formula, symmetry, case, expt., functional, remark, result
CdZn3GeO6, "R3m, #160", lattice parameters set to CdZn3SnO6 values, -, TASK, -, computed minimum direct energy gap 0.874 eV
TiMnIrSn, "F-43m, #216", -, -, DFT-HSE06, -, computed minimum direct energy gap 1.843 eV; hole eff. mass (directional harmonic avg.) 0.381 m₀
Cs3InF6, "I4/mmm, #139", -, -, DD-RSH-CAM, -, computed minimum direct energy gap 10.92 eV; optical transition energy (median) 19.04 eV
SnGeBi4Te8, Cm, -, -, vdW-DF-C09, -, computed minimum direct energy gap 0.221 eV
C10H12N2O8S2, "P-1, #2", pressurized to 1.5 GPa, -, HSE06+D3(BJ), doubtful: the cell isn't fully relaxed, computed minimum direct energy gap 5.102 eV
B2PAs, "I-42d, #122", -, -, DD-RSH-CAM, -, computed minimum direct energy gap 2.026 eV
Zn5In2S8, "I-4m2, #119", under uniaxial strain of +1.6% in the [110] direction, "unstrained Zn5In2S8 (P3m1): band gap = 2.88 eV (powder, diffuse reflectance)", DFT-HSE06, -, computed minimum direct energy gap 2.619 eV; hole eff. mass (directional harmonic avg.) 0.608 m₀; E(ε) − E(0) 0.212 meV/atom; uniaxial normal stress (compression negative) 0.764 GPa
Sr4PBiSe, "I4mm, #107", -, -, DFT-HSE06, -, computed minimum direct energy gap 0.772 eV
Sn3HgZn3S7, "R3m, #160", -, -, OFR2, doubtful: the gap is so narrow that the bands may be crossed or inverted, computed minimum direct energy gap 0.479 eV
ScGa2AlN4, "Pm, #6", applied [100]–[010] shear of +2.25%, -, DFT-r2SCAN, -, computed minimum direct energy gap 3.173 eV
W3S2Se2Te2, "P3m1, #156", "-3% (0001) biaxial strain, out-of-plane dimension fixed", -, TASK, doubtful: the gap is so narrow that the bands may be crossed or inverted, computed minimum direct energy gap 0.507 eV
FeSi-type RuSi, -, (111)-plane biaxial strain: -0.75%, unstrained RuSi (P213): band gap = 0.31 eV (activated resistivity), DFT-r2SCAN, -, computed minimum direct energy gap 0.405 eV
Li4Nb4SO7, Cm, -, -, DFT-HSE06, -, computed minimum direct energy gap 2.288 eV
CuAl2PSe2, "I-4m2, #119", lattice parameters set to CuAl2PTe2 values, -, DFT-r2SCAN, -, computed minimum direct energy gap 0.813 eV
Ge, P43212, +3% biaxial strain in the (100) plane, -, revPBE0, -, computed minimum direct energy gap 1.339 eV; optical transition energy (median) 3.345 eV
LuYO4, Cm, -, -, DD-RSH-CAM, -, computed minimum direct energy gap 7.401 eV
C5H12N2S, "P21/c, #14", pressurized to 0.5 GPa, -, GW (G0W0@PBEsol), -, computed minimum direct energy gap 6.453 eV
α-N, "Pa-3, #205", "uniaxial ε_[110] = -3.6%, ε⊥ = 0", "N2 (Pa-3): optical gap = 8.5 eV (film, 6 K, VUV absorption)", TASK, -, computed minimum direct energy gap 8.442 eV
C22H10Cl4N2, "P-1, #2", pressurized to 6 GPa, -, HSE06+D3, -, computed minimum direct energy gap 1.997 eV
Sb4TeSe3Br4, "P3m1, #156", -, -, HSE06+D3, -, computed minimum direct energy gap 1.439 eV; hole eff. mass (directional harmonic avg.) 0.866 m₀
SrGa2P2, P63/mmc, -, -, r2SCAN0, -, computed minimum direct energy gap 2.075 eV
CdTiWO6, "P-31c, #163", -, -, DFT-HSE06, -, computed minimum direct energy gap 4.168 eV
CaPb4Te5, "I4/m, #87", -, -, DFT-HSE06, -, computed minimum direct energy gap 1.744 eV; optical transition energy (median) 2.932 eV
delafossite AgInO2, -, -, "smallest direct gap = 3.0 eV (3-layer polytype, powder, diffuse reflectance)", DFT-r2SCAN, -, computed minimum direct energy gap 1.488 eV